{"compound": "Ag₂Hf₃Pd₆Zr", "space_group": "I4mm, tetragonal", "method": "GGA-PBEsol", "volume per atom [Å³/atom]": 16.9}
{"compound": "tin diselenide", "space_group": "P-4m2, tetragonal", "method": "SCAN+rVV10", "volume per atom [Å³/atom]": 30.0, "lab value": "SnSe2 (P-3m1): volume = 25.73 Å³/atom (diffraction)"}